Simulation summary

Task: estimate the MACE-MPA-0 (machine-learned potential) result for Cu₆VZr (No. 25) (remark: without LO-TO splitting).
Answer: maximum zone-center phonon frequency (no LO-TO splitting) 225 cm⁻¹

Q: What does GGA-PBEsol give for MnP-type PtGe (No. 62)?
A: The lattice parameter along the a axis is 5.739 Å, the unit-cell edge length b is 3.715 Å, the unit-cell parameter c is 6.065 Å, the volumetric mass density is 13.75 g/cm3, the average nearest-neighbour interatomic distance is 2.486 Å and the shortest distance between platinum and a neighbouring atom is 2.486 Å.
In experiments on it, a = 5.719, b = 3.697, c = 6.084 Å (diffraction, on the paper's own axes).

Q: What does GGA-PBE give for Fe₂ZnSe₄ (No. 227) (remark: not the ground state)?
A: The volumetric mass density is 6.103 g/cm3, the average nearest-neighbour interatomic distance is 2.429 Å, the lattice parameter along the a axis is 10.24 Å and the average distance from the Fe site to its 6 nearest neighbors is 2.423 Å.

Task: estimate the GGA-PBEsol result for Pb₃S₂Se (No. 164) ((0001) in-plane biaxial strain of -1%).
Answer: relative change in the (0001) interplanar spacing 1.108 %

Task: estimate the GGA-PBEsol result for TaAs (No. 109) (under biaxial strain of +1% in the (001) plane, other dimensions fixed).
Answer: average nearest-neighbour interatomic distance 2.612 Å, d_min(As–first shell) 2.612 Å and longest As bond length in the first coordination shell 2.628 Å

Task: estimate the GGA-PBE result for AlGaInN₃ (No. 44) ((001) in-plane biaxial strain of +1.2%).
Answer: calculated band-gap energy 1.02 eV

Task: estimate the r²SCAN result for PbGe₇ (No. 38).
Answer: frequency of the lowest Γ-point optical mode (negative values denote imaginary frequencies) 28.90 cm⁻¹

Q: What does GGA-PBE give for Mn₂CaBaO₆ (No. 187) (constrained to the BaSrMn₂O₆ lattice)?
A: The largest atomic spin magnetic moment is 2.728 μB.

Q: What does r²SCAN give for PbTiO3 (Amm2)?
A: The calculated band-gap energy is 2.30 eV.

Task: estimate the revPBE result for PtAgMo₆ (No. 200).
Answer: mean atomic volume 16.0 Å³/atom

Task: estimate the GGA-PBEsol result for La2ScAlO6 (P4/mmm) (remark: without LO-TO splitting).
Answer: maximum zone-center phonon frequency (no LO-TO splitting) 785 cm⁻¹

Task: estimate the rev-vdW-DF2 result for yellow TlI.
Answer: B_0 16 GPa
When it is measured, the bulk modulus is 17.1 GPa.